Calculated properties

With DFT-PBE, we obtain for sulvanite Cu3TaTe4 a density of 6.739 g/cm³, a mean distance to the nearest neighbour of 2.630 Å, a lattice constant a of 6.012 Å and a mean distance from the Te site to its 4 nearest neighbours of 2.636 Å. Experimentally, Cu3TaTe4 (P-43m) has a = 5.928 Å (powder, X-ray diffraction).